Computed values

Within PBEsol, Ga₃AlN₄ (space group Amm2) (at 1.5 GPa) is found to have an average electron effective mass of 0.20 m0.
Within PBE, α-tungstia (space group P4/nmm) is found to have a shear modulus (VRH average) of 90.86 GPa, a VRH Young's modulus of 228.2 GPa, an E − E(P-421m) of 3.99 meV per atom, a Hill-averaged Poisson ratio of 0.256 and an isotropic aggregate VP of 6.421 km/s.
Pd₃Fe (space group Pm-3m) (using the Co₃Fe cell parameters) was studied in EAM (force field), where its shear modulus (VRH average) equals 95.08 GPa, its VRH Young's modulus equals 267.3 GPa, its elastic tensor component C11 equals 520.8 GPa, its elastic tensor component C12 equals 449.4 GPa, its elastic tensor component C44 equals 178.8 GPa and its Hill-averaged Poisson ratio equals 0.406.
rhombohedral double perovskite Ba₂BiTaO₆ (uniaxial strain ε = +1% along [1-100]) was studied in PBE (remark: doubtful: the cells may differ in a second way, such as a distortion that only some of them made, so their differences needn't come from the stated change), where its c-axis length equals 14.86 Å, its crystal density equals 7.817 g/cm3, its avg. NN distance rNN equals 2.190 Å, its d_min(Bi–first shell) equals 2.369 Å, its longest Bi–X distance (X = first-shell neighbor) equals 2.375 Å and its avg. transverse strain εT equals -0.406 %.
ScGaSi₂O₇ (space group C2) was studied in MACE-MPA-0 (machine-learned potential), where its shear modulus (VRH average) equals 67.87 GPa, its VRH Young's modulus equals 177.3 GPa, its Hill-averaged Poisson ratio equals 0.306, its isotropic aggregate VP equals 7.984 km/s, its polycrystalline shear wave velocity equals 4.221 km/s and its elastic Debye temperature θD equals 627.7 K.
Within GFN1-xTB (tight binding), W₃MoSe₈ (space group Pmm2) (-1.5% (010) biaxial strain) is found to have an average electron effective mass of 0.58 m0.
B2 NiAl (space group Pm-3m) (at 3 GPa) was studied in r²SCAN, where its lattice parameter a equals 2.847 Å, its crystal density equals 6.164 g/cm3, its avg. NN distance rNN equals 2.466 Å, its d_min(Al–first shell) equals 2.466 Å, its longest Al–X distance (X = first-shell neighbor) equals 2.466 Å and its relative change in volume ΔV/V0 equals -1.620 %. In the lab, NiAl (CsCl type, Pm-3m) at ambient pressure shows a = 2.88 Å (298 K). In the lab, NiAl (Pm-3m) at ambient pressure shows a density of 5.86 g/cm³.
Within PBEsol, TiTaRu₂ (space group P2/m) (using the TiTaAl₂ cell parameters) is found to have an electronic density of states near the Fermi level (within about 0.2 eV) of 1.137 states/eV per atom and an average Fermi velocity of 3.008 10⁵ m/s.
Ca₂SnGeF₈ (space group P4mm) (at 4 GPa) was studied in HSE06, where its computed electronic band gap equals 4.48 eV.
Within r2SCAN+D3(BJ), β-tritin tetranitride (+3% (0001) biaxial strain) is found to have a frequency of the lowest Γ-point optical mode (negative values denote imaginary frequencies) of 61.14 cm^-1.
cobalt monosilicide (space group P6₃/mmc) was studied in TPSS, where its computed electronic band gap equals 0.00 eV.
NaZrS₂ (space group R3m) was studied in PET-OMat-S (machine-learned potential), where its frequency of the lowest Γ-point optical mode (negative values denote imaginary frequencies) equals 124.3 cm^-1.
Within PBE+SOC, RuWCN (space group P-6m2) is found to have a computed electronic band gap of 0.00 eV.
Within PBE, TiCo2Cu (space group P3m1) (remark: doubtful: it includes the strain energy of another functional's geometry) is found to have a formation energy from the elements of 0.12 eV per atom.
Within PBEsol, V₂GeO (space group Cmmm) (at 4 GPa) is found to have a longest Ge–X distance (X = first-shell neighbor) of 2.596 Å and a relative change in volume ΔV/V0 of -2.729 %.
Within r²SCAN, GaAlAs₂ (space group P3m1) (using the GaAlP₂ cell parameters) is found to have an orientationally averaged effective hole mass (harmonic average) of 0.250 m0.
zinc metasilicate (space group R32) was studied in r²SCAN, where its atomic volume equals 8.9 Å³ per atom. Measurements on ZnSiO3 (C2/c) find a volume of 11.05 Å³/atom (diffraction).
A sheet of BiCl3 (-1.2% biaxial strain in its plane) was studied in HSE06@PBE, where its computed electronic band gap equals 4.40 eV.
CuNdO₂ (space group I4₁/amd) was studied in MACE-MPA-0 (machine-learned potential), where its frequency of the lowest Γ-point optical mode (negative values denote imaginary frequencies) equals -115.1 cm^-1.
CrF2 (space group P42/mnm) was studied in PBE (remark: not the ground state), where its atomic volume equals 12.9 Å³ per atom. In the lab, CrF2 (P21/c) shows a volume of 12.96 Å³/atom (diffraction).
zinc-blende GaSb (space group F-43m) (+1.5% biaxial strain in the (110) plane) was studied in PBEsol, where its strain energy equals 4.247 meV per atom and its ⟨σ∥⟩ (tension positive) equals 1.533 GPa.
GaAl₂P₃ (space group Imm2) was studied in PET-OMat-S (machine-learned potential), where its bulk modulus B equals 79 GPa.
Within MACE-MPA-0 (machine-learned potential), CSi11 (space group P3m1) is found to have an atomic volume of 18.9 Å³ per atom.
Within PET-OMat-S+D3(BJ) (machine-learned potential), C₃Si₃N₈ (space group R3) is found to have a bulk modulus B of 224 GPa.
D022 niobium trialuminide was studied in PW91 (remark: doubtful: differences from other cells or methods may come from unequal k-meshes, smearings or other settings), where its frequency of the lowest Γ-point optical mode (negative values denote imaginary frequencies) equals 161.6 cm^-1.
Within PET-MAD-S 1.6 (machine-learned potential), Ba2ZrTiO6 (space group P4/mmm) (+2% uniaxial strain along [110]) is found to have an atomic volume of 13.9 Å³ per atom.
Within r²SCAN, LaY₅O₉ (space group Cm) (+0.8% (001) biaxial strain) is found to have a computed electronic band gap of 4.39 eV.
GaAlPSb (space group I212121) was studied in PBEsol, where its orientationally averaged effective hole mass (harmonic average) equals 0.143 m0.
Within PBE, dilithium manganese silicate (space group Fmm2) (+1% (100) biaxial strain) is found to have a total magnetic moment per atom of 0.00 μ_B/atom.
Pb₃Cu₃Sb₂WO₁₄ (space group P321) was studied in PBE, where its formation energy from the elements equals -1.12 eV per atom.
Within PBE, Bi3SbSeTe5 (space group Cm) is found to have a lattice parameter a of 21.44 Å, a b of 4.380 Å, a c-axis length of 7.577 Å, a crystal density of 6.897 g/cm3, an avg. NN distance rNN of 3.017 Å and a lattice angle β of the conventional cell of 97.36 °.
KCo2In9 (space group P6/mmm) (+1.5% biaxial strain in the (10-10) plane) was studied in MACE-MPA-0 (machine-learned potential), where its strain energy equals 2.056 meV per atom and its ⟨σ∥⟩ (tension positive) equals 0.868 GPa.